First-principles data

Within HSE06 hybrid DFT, HgGa2SiP4 (I-4, no. 82) is found to have a calculated energy gap of 1.75 eV. Rh4AgP12 (Im-3) was studied in r2SCAN+rVV10, where its modulus of rigidity (G) equals 97 GPa and its modulus of elasticity in tension equals 245 GPa. Cs2S2O5 (P21/m, no. 11) was studied in the Bethe-Salpeter equation (on r2SCAN's bands), where its S1 exciton binding energy (BSE) equals 1.800 eV, its E(first bright exciton) − E(S1) equals 59 meV, its energy difference ΔE between the first non-dark singlet state and the lowest singlet state equals 59 meV, its total oscillator strength f_tot of the first bright exciton equals 1.05 per nm³, its oscillator strength f of the lowest-energy bright exciton, maximized over light polarization equals 3.2 per nm³ and its E(S1) − E(T1) equals 1528.8 meV. The (010) surface of TiW3 (Immm) was studied in r2SCAN meta-GGA, where its work function Φ equals 4.79 eV. Within r2SCANh, of the electrons alone, at long wavelengths, Mg2Ga2(CN2)5 (P-1, no. 2) is found to have a refraction index of 1.856 and a double refraction of 0.404. Sc3Ti4N8 (R-3m) was studied in r2SCAN meta-GGA, where its heat of formation equals -1.88 eV/atom. Bi2SnS4 (R-3m, no. 166) was studied in r2SCAN meta-GGA, where its modulus of rigidity (G) equals 17 GPa and its modulus of elasticity in tension equals 41 GPa. the (110) Lu6RhN4 surface (I4/mmm, no. 139) was studied in r2SCAN meta-GGA, where its work function Φ equals 2.82 eV. Within r2SCAN meta-GGA, GaAl2C (P3m1) is found to have a V/N of 15.1 Å3/atom. the (116) RuB surface (I41md, no. 109) was studied in r2SCAN meta-GGA, where its surface formation energy equals 2.60 J m⁻². Tl2BeSiS4 (C2, no. 5) was studied in HSE06 hybrid DFT, where its calculated energy gap equals 3.13 eV. TlBiO3 (R3c, no. 161) (temperature: 300) was studied in HSE06 hybrid DFT, where its κL along the highest-κL direction (BTE, HSE06, 300 K) equals 2.41 W m-1 K-1, its isotopically pure mean κL at 300 K (HSE06, BTE) equals 2.33 W m-1 K-1, its fraction of the scattering of heat-carrying phonons arising from four-phonon (4ph) processes in an HSE06 Boltzmann transport calculation at 300 K equals 12.6 %, its HSE06 BTE mean free path Λ50 at 50% thermal conductivity accumulation at 300 K equals 15.8 nm, its 300 K lattice thermal conductivity (LTC) along a from the Peierls–Boltzmann equation using HSE06 equals 2.41 W m-1 K-1 and its lattice contribution to the thermal conductivity along b at 300 K (Boltzmann transport, HSE06 hybrid functional) equals 2.41 W m-1 K-1. CaIr2P2 (P3221) was studied in HSE06 hybrid DFT, where its calculated energy gap equals 0.72 eV. Within r2SCAN+rVV10, the (11-20) InAl4BiSb4 surface (R3m, no. 160) is found to have a surface formation energy of 0.66 J m⁻². MoO3 (I23, no. 197) (temperature: 900, bands: hse06, carriers: electrons, doping: 19) was studied in perturbation theory (r2SCAN), where its high-frequency dielectric constant ε∞ used in the AMSET calculation equals 5.3. Within Boltzmann equation in r2SCAN, ZnGa2GeP4 (I-42m) (temperature: 300, grain: 20) is found to have a BTE-calculated mean phonon thermal conductivity κph at 300 K using the r²SCAN functional of 56.23 W m-1 K-1, a 300 K lattice thermal conductivity (LTC) in the lowest-κ direction from r2SCAN Boltzmann transport calculations of 55.77 W m-1 K-1, a highest-to-lowest directional ratio of lattice thermal conductivity κl at 300 K obtained by solving the BTE with r2SCAN force constants of 1.02, an average frequency-normalised phonon linewidth at 300 K (Boltzmann transport, r2SCAN) of 0.63 %, a wave-like tunneling fraction of the lattice thermal conductivity at 300 K from the Boltzmann transport equation with r2SCAN of 0.32 % and a r2SCAN orientationally averaged lattice thermal conductivity κ_lat for 20 nm grains at 300 K of 5.5 W m-1 K-1. TaIrGe (F-43m) (gap: own, wavelength: 365, period: 100, width: 30, height: 150) was studied in Meep, on r2SCAN with the gap of VASP's r2SCAN, where its extinction ratio of the wire grid at 365 nm equals 50.1 dB and its TM transmittance of the wire-grid polarizer at 365 nm equals 56 %. ZnBe4Te5 (R3m, no. 160) (pair: Be Zn) was studied in a learned potential, in random cells that it relaxed and DFT didn't, where its MLIP ordering energy (MLIP-relaxed cells, no DFT relaxation) equals -8 meV/atom. AuZn2 (P-62m, no. 189) was studied in r2SCAN meta-GGA, where its magnetic moment equals 0.00 μ_B/atom. ScBeSi (P4/nmm) was studied in r2SCAN meta-GGA, where its V/N equals 14.8 Å3/atom. Within Boltzmann equation in PET-MAD, on a structure that the potential relaxed and DFT didn't, Ge2Ta2O9 (R-3c, no. 167) (temperature: 300, grain: 20) is found to have a κl,avg (grain size 20 nm, 300 K, MLIP-BTE) of 2.71 W m-1 K-1. Within HSE06 hybrid DFT, CuIrO2 (R-3m, no. 166) is found to have a calculated energy gap of 2.47 eV. Within r2SCAN meta-GGA, beta-cristobalite-type GeO2 (I-42d) (temperature: 300, grain: 20) is found to have a κph ∥ c (300 K, BTE, r2SCAN) of 7.92 W m-1 K-1. As measured, GeO2 (P42/mnm) has a thermal conductivity of 52.9 W/(m K) (film, 1100 nm, along c, 300 K, time-domain thermoreflectance). Within r2SCAN+rVV10, ordered NbI2.5Br0.5 (Pmmn, no. 59) is found to have a modulus of rigidity (G) of 10 GPa and a modulus of elasticity in tension of 25 GPa.